Simulation summary

thortveitite-type magnesium pyroarsenate (C2/m, #12), (001)-plane biaxial strain: -2% | PBE | lattice constant a 6.482 Å | lattice constant b 8.502 Å | lattice constant c 4.909 Å | density 3.899 g/cm³ | mean distance to the nearest neighbour 1.772 Å | shortest distance from Mg to its first shell of neighbours 2.048 Å [expt.: Mg2As2O7 (C2/m): a = 6.567, b = 8.524, c = 4.739 Å (X-ray diffraction, on the paper's own axes); unstrained Mg2As2O7 (thortveitite type, C2/m): density 4.004 g/cm³ (X-ray density)]
ordered Hf0.25Ti0.75Si (Pm, #6), (001)-plane biaxial strain: -1% | PET-OMat-S (machine-learned potential) | volume 15.4 Å³ per atom
NiCu2Zn (P4/mmm, #123) | LDA | volume 11.0 Å³ per atom [expt.: volume 12.01 Å³/atom (diffraction)]
Pb3ZrTi2O9 (Pmm2), +1.5% uniaxial strain along [100] | PBEsol | longest distance from Pb to its first shell of neighbours 2.911 Å | mean transverse strain -0.640 %
PtCuNi (F-43m, #216) | r2SCAN | net moment 0.34 μB per atom
K (Im-3m) | PBE | volume 73.7 Å³ per atom [expt.: volume 72.23 Å³/atom (78 K, diffraction)]
ordered In0.5Ga0.5N (Cm, #8), -0.5% axial strain in the [010] direction | GFN1-xTB (tight binding) | volume 14.9 Å³ per atom
YSc2InN4 (P2/m, #10) | PBE | transverse speed of sound in a polycrystal 4.508 km/s | elastic Debye temperature 636.7 K
InBiPBr, two-dimensional (2D) nanosheet, +2% in-plane biaxial strain | PBEsol | lowest optical phonon at the zone centre (negative if imaginary) 60.38 cm⁻¹
ordered W0.5Mo0.5Se2 (P-6m2, #187) | LDA | calculated band gap 0.75 eV [expt.: W0.5Mo0.5Se2 (monolayer, P63/mmc): optical gap 1.57 eV (monolayer, 300 K, photoluminescence)]
Pb2ZrGeN4 (Cm, #8), (100)-plane biaxial strain: -2% | LDA | volume 15.3 Å³ per atom
AlB2P2Sb (P3m1, #156) | MACE-MPA-0 (machine-learned potential) | elastic constant C44 34.33 GPa | Poisson's ratio (Hill average) 0.322 | Vickers hardness (empirical estimate) 5.454 GPa | longitudinal speed of sound in a polycrystal 6.007 km/s | transverse speed of sound in a polycrystal 3.080 km/s | elastic Debye temperature 400.4 K
LaB2O4Cl (P-1, #2), at 4 GPa | r2SCAN | calculated smallest direct gap 5.560 eV
Sr2CuO2I2, two-dimensional (2D) nanosheet, -0.5% in-plane biaxial strain | PBEsol | calculated band gap 0.00 eV
Pd5PtGe3 (Amm2, #38), (001)-plane biaxial strain: +1.5% | PBEsol | volume 15.0 Å³ per atom
Fe3Co4Ni2Ga3 (P-3m1) | PET-OMat-S (machine-learned potential) | shear modulus (Hill average) 45.07 GPa | Young's modulus (Hill average) 124.6 GPa | elastic constant C11 298.9 GPa | elastic constant C12 132.6 GPa | elastic constant C13 96.05 GPa | elastic constant C33 335.6 GPa
ordered In0.5Al0.5P0.5As0.5 (Pmm2, #25), +0.5% axial strain in the [001] direction | PET-OMAD-S (machine-learned potential) | volume 24.1 Å³ per atom
Pb3GeSn2 (Imm2, #44) | r2SCAN | density of states within about 0.2 eV of the Fermi level 0.204 states/eV per atom
HfSiO4 (hafnium silicate) (P2/c, #13), at 8 GPa | SCAN (remark: doubtful) | hole mass (harmonic mean over directions) 1.911 m_e
MgI2 (magnesium iodide) (R-3m, #166) | SevenNet-l3i5+D3(BJ) (machine-learned potential) (remark: without LO-TO splitting) | top optical phonon 232 cm⁻¹
ordered Sc0.5In0.25Al0.25N (C2/m, #12) | PBEsol | lowest optical phonon at the zone centre (negative if imaginary) 152.0 cm⁻¹
La4HfZr2O12 (R-3, #148) | PBEsol | lattice constant a 5.792 Å | lattice constant c 26.35 Å | density 7.213 g/cm³ | mean distance to the nearest neighbour 2.131 Å | shortest distance from O to its first shell of neighbours 2.044 Å | longest distance from O to its first shell of neighbours 2.423 Å
SnCd3Se2Te2 (P4mm, #99), -1.6% axial strain in the [110] direction | rev-vdW-DF2 | density of states within about 0.2 eV of the Fermi level 0.269 states/eV per atom | energy relative to the unstrained cell 2.075 meV/atom | uniaxial stress, positive in tension -1.493 GPa
demicheleite-(Cl) (bismuth sulfochloride), at 6 GPa | PBE+D3(BJ) | volume 22.1 Å³ per atom [expt.: BiSCl (Pnma) at ambient pressure: volume 25.79 Å³/atom (diffraction)]
TaVO5 (I4mm) | LDA+U | volume 16.6 Å³ per atom [expt.: TaVO5 (Pnma): volume 16.19 Å³/atom (diffraction)]
HfZrTi2O8 (I-4) | HSE06 | calculated smallest direct gap 4.961 eV
Zr2VCN2 (P3m1) | PET-OMAD-S (machine-learned potential) | elastic constant C44 182.2 GPa | Poisson's ratio (Hill average) 0.252 | longitudinal speed of sound in a polycrystal 8.006 km/s | transverse speed of sound in a polycrystal 4.608 km/s | elastic Debye temperature 688.0 K
ordered ScGa0.5Al0.5O3 (Cm, #8), +1.5% axial strain in the [100] direction | PBEsol | energy relative to the unstrained cell 0.901 meV/atom | uniaxial stress, positive in tension 1.995 GPa
ilmenite magnesium metastannate | r2SCAN | elastic constant C33 247.0 GPa | elastic constant C44 76.52 GPa
LaYAl2O6 (I-42m), +2.4% biaxial strain in the (001) plane | PBEsol | strain normal to the (001) plane -1.607 %
rock-salt ScS (Fm-3m), -1% biaxial strain in the (001) plane | SCAN | density of states within about 0.2 eV of the Fermi level 0.500 states/eV per atom | mean Fermi velocity 7.620 10⁵ m/s | energy relative to the unstrained cell 4.053 meV/atom | mean in-plane stress, positive in tension -2.700 GPa
Sb2SeTe2, two-dimensional (2D) nanosheet, uniaxial strain ε_xx = +0.5%, x ∥ shortest lattice vector | PBEsol (remark: without LO-TO splitting) | top optical phonon 186 cm⁻¹